Computed values

Within PBEsol+U, HoTiGe (space group No. 129) is found to have an average DOS within approximately ±0.2 eV of the Fermi level of 0.812 states/eV per atom, a spin polarization near the Fermi level of 13.67 % and a maximum atom-resolved spin moment of 4.066 Bohr magnetons. As measured, it has an ordered moment of 10 μB (for Ho, at 2 K, by neutron diffraction, on a powder).
Within r2SCAN+SOC, the HfCuGe2 (100) surface (space group No. 129) (d_slab = 9.4 Å) is found to have a work function Φ of 4.5 eV.
the Mg2Pd4Sn3 (110) surface (space group No. 12) (d_slab = 7.8 Å) was studied in r2SCAN+SOC (remark: doubtful: it includes the strain energy of another functional's geometry), where its surface energy equals 1.0 J m-2.
the Y2RhSn (010) surface (space group No. 11) (d_slab = 7.7 Å) was studied in optB88-vdW, where its work function Φ equals 3.6 eV.